First-principles data

rhombohedral B2NP [R3m], biaxially strained by +2% in the (0001) plane
functional: GFN1-xTB (tight binding)
lowest optical phonon frequency at Γ (imaginary shown as negative): 280.3 cm^-1

24R-SiC [R3m], -1.2% biaxial strain in the (0001) plane
functional: MEAM (force field)
volume per atom: 10.2 A^3/atom
experiment: unstrained SiC (24-layer polytype, R3m): volume = 10.37 Å³/atom (diffraction)

cubic Ni4FeYSe8 [F-43m], pressure: 3 GPa
functional: MACE-MPA-0 (machine-learned potential)
volume per atom: 19.9 A^3/atom

orthorhombic ZnPbO2 [Pmma], in the unit cell of SnZnO2
functional: rVV10
remark: doubtful
hole effective mass (harmonic mean over directions): 1.112 m_e

B2 AuMg [Pm-3m]
functional: DFT-PBEsol
DOS within ~0.2 eV of E_F: 0.281 states/eV per atom
isotropic shear modulus μ (Hill approximation): 32.55 GPa
E_VRH: 87.53 GPa
C11: 111.3 GPa
C12: 84.96 GPa
C44: 58.72 GPa

WMoTe4, sheet, +1% biaxial strain in its plane
functional: PBE0@PBE
E_vac − E_CBM: 3.06 eV

antifluorite sodium selenide
functional: DFT-PBE
cell parameter a: 6.837 angstrom
density: 2.596 g/cc
mean nearest-neighbour (NN) spacing: 2.961 angstrom
shortest Se nearest-neighbour distance: 2.961 angstrom
longest Se–neighbour distance in the first coordination sphere: 2.961 angstrom
experiment: a = 6.799 Å (C1), density = 2.58 g/cm³ (CaF2 type)

cubic BiHfSrKO6 [F-43m], biaxially strained by -0.75% in the (111) plane
functional: PET-OMat-S+D3(BJ) (machine-learned potential)
volume per atom: 14.3 A^3/atom

tetragonal TaRb3O8 [I-42m]
functional: AM05
calculated energy gap: 3.36 eV

rhombohedral ordered Cd0.5Zn0.5SnO3 [R3], applied [1-100]–[0001] shear of +2.25%
functional: DFT-PBEsol
calculated direct band gap: 1.347 eV

AuInV4Se8 [F-43m]
functional: DFT-PBEsol
calculated energy gap: 0.00 eV

rhombohedral Al2NP [R3m]
functional: DFT-PBE
ΔH_f: -0.66 eV/atom

rock-salt ScN [Fm-3m], -3% biaxial strain in the (001) plane
functional: PET-OMat-S (machine-learned potential)
volume per atom: 11.0 A^3/atom
experiment: unstrained ScN (Fm-3m): volume = 11.46 Å³/atom (diffraction)

monoclinic ZrO2 [P21/c]
functional: DFT (LDA)
calculated direct band gap: 3.639 eV
experiment: smallest direct gap = 5.3 eV (monoclinic, electron energy loss spectroscopy)

hexagonal tin disulfide [P63/mmc]
functional: PBE+D3(BJ)
remark: doubtful
DOS within ~0.2 eV of E_F: 0.135 states/eV per atom

HfSnSe4 [R-3m]
functional: DFT-PBEsol
volume per atom: 23.9 A^3/atom

BiTaO4 [I41/amd], -3% uniaxial strain along [001]
functional: PET-OMAD-S+D3(BJ) (machine-learned potential)
volume per atom: 15.2 A^3/atom
experiment: unstrained BiTaO4 (Pnna): volume = 13.72 Å³/atom (diffraction)

rhombohedral NbVLiNaS6 [R3]
functional: DFT-PBE
remark: doubtful
conduction-band effective mass: 1.73 m_e

orthorhombic AlGa2As3 [Imm2], biaxially strained by +2% in the (001) plane
functional: DFT-PBEsol
cell parameter a: 4.093 angstrom
unit-cell parameter b: 12.27 angstrom
unit-cell edge length c: 5.553 angstrom
density: 4.659 g/cc
mean nearest-neighbour (NN) spacing: 2.469 angstrom
shortest Al nearest-neighbour distance: 2.471 angstrom

trigonal ordered Sn0.5Ge0.5 [P3m1], biaxially strained by +1% in the (0001) plane
functional: DFT-r2SCAN
strain-induced change in total energy: 1.843 meV atom⁻¹
⟨σ_∥⟩ (tension positive): 1.147 GPa

In3GaTe4 [I422]
functional: DFT-PBEsol
cell parameter a: 8.191 angstrom
unit-cell edge length c: 7.021 angstrom
density: 6.518 g/cc
mean nearest-neighbour (NN) spacing: 2.986 angstrom
shortest Ga nearest-neighbour distance: 3.453 angstrom
longest Ga–neighbour distance in the first coordination sphere: 3.510 angstrom

tetragonal HfBa2O4 [I4/mmm], under uniaxial strain of -3% in the [001] direction
functional: PET-OMat-S (machine-learned potential)
lowest optical phonon frequency at Γ (imaginary shown as negative): 85.43 cm^-1

Cd2Mg2S3Se [Cm]
functional: SevenNet-l3i5 (machine-learned potential)
remark: without LO-TO splitting
maximum zone-center phonon frequency (no LO-TO splitting): 307 cm^-1

tetragonal Mo2LaLiO8 [I-4], pressure: 8 GPa
functional: HSE06@PBE
calculated direct band gap: 5.231 eV

monoclinic CsH2SbO4 [P21], biaxially strained by -2.25% in the (001) plane
functional: HSE06@PBE
calculated energy gap: 4.52 eV

trigonal ordered W0.375Mo0.625N [P-3m1], under uniaxial strain of -2% in the [1-100] direction
functional: DFT-r2SCAN
DOS within ~0.4 eV of E_F: 0.347 states/eV per atom
strain-induced change in total energy: 7.348 meV atom⁻¹
stress along the uniaxial loading direction (positive for tension): -11.54 GPa

monoclinic MoSnCl4 [P2/m]
functional: rev-vdW-DF2
volume per atom: 23.7 A^3/atom

cubic thorium dodecaboride [Fm-3m], biaxially strained by +1.2% in the (111) plane
functional: CHGNet 0.3.0 (machine-learned potential)
volume per atom: 8.6 A^3/atom

tetragonal Cu2LiSbI6 [P4/m]
functional: DFT-PBE
remark: doubtful: the gap is so narrow that the bands may be inverted
conduction-band effective mass: 0.04 m_e

antifluorite Li2Te [Fm-3m], at 0.5 GPa
functional: DFT-PBEsol
calculated energy gap: 2.32 eV

CAsH6F, 2D sheet
functional: HSEsol
calculated direct band gap: 5.782 eV

Pb2SbNbO6 [Amm2]
functional: DFT-PBE
calculated direct band gap: 0.655 eV